DFT results

At the DFT (PBEsol) level, trigonal Hf₂MoCN₂ [#156] (-1.5% (0001) biaxial strain) shows a cell length a of 3.124 Å, a length of lattice vector c of 7.763 Å, a density of 12.47 g cm⁻³, a mean nearest-neighbour distance of 2.173 Å, a shortest N–neighbor distance in the first coordination shell of 2.150 Å and a longest N–X distance (X = first-shell neighbor) of 2.295 Å.
According to DFT (PBEsol), rhombohedral ordered Ge₁.₅Si₁.₅N₄ [#146] has a lowest zone-center optical phonon frequency (negative if imaginary) of 171.5 cm⁻¹, a one-third of the trace of the high-frequency dielectric tensor of 5.175, a polarization-averaged long-wavelength refractive index of 2.275 and a refractive index difference n_e − n_o of 0.011.
According to PET-OMAD-S (machine-learned potential), Ga2AlPAs2 [Cm] (+1% biaxial strain in the (001) plane) has an E_strained − E_unstrained of 1.585 meV atom⁻¹ and an average in-plane stress (σ_xx + σ_yy)/2 (tensile > 0) of 1.168 GPa.
In experiments on GaP (F-43m), the volume is 20.24 Å³/atom (diffraction). At the PET-OMAD-S (machine-learned potential) level, GaP [R-3m] shows a volume per atom of 20.1 Å³ per atom.
At the DFT-LDA level, monoclinic Ge₄SSe₂Te [#6] (remark: doubtful: it includes the strain energy of another functional's geometry) shows a ΔE_f of -0.18 eV atom⁻¹.
At the DFT (PBE) level, Y3Mn3Ga [Cmcm] shows a cell length a of 4.466 Å, a cell parameter along the b axis of 10.37 Å and a length of lattice vector c of 12.43 Å.
According to DFT (PBE), trigonal ordered Sn₀.₂₅Si₀.₂₅Ge₀.₅ [#156] has a volume per atom of 25.8 Å³ per atom.
At the MACE-MPA-0 (machine-learned potential) level, monoclinic Sr₂NbRuO₆ [#12] shows a ΔE_f of -2.52 eV atom⁻¹.
According to r2SCAN meta-GGA, AlBN2 [P3m1] (remark: doubtful) has a m_e* of 0.76 mₑ.
According to DFT-LDA, cubic ordered Sc₀.₇₅In₀.₂₅N [#221] has a cell length a of 4.487 Å, a density of 5.620 g cm⁻³ and a mean nearest-neighbour distance of 2.243 Å.
At the HSEsol level, MoTa2VO8 [Cm] (-0.5% biaxial strain in the (001) plane) shows a magnetic moment per atom of 0.25 μB/atom.
At the DFT (PBE) level, monoclinic W₂Sn₂S₇Se [#6] shows a computed band gap of 0.00 eV.